Compound, Symmetry, Functional, Volume [Å³/atom], observed
SrBe3O4, P-62c, r²SCAN, 10.2, volume = 10.21 Å³/atom (diffraction)
Mg₃B₂N₄, Ccce, r²SCAN, 14.4, -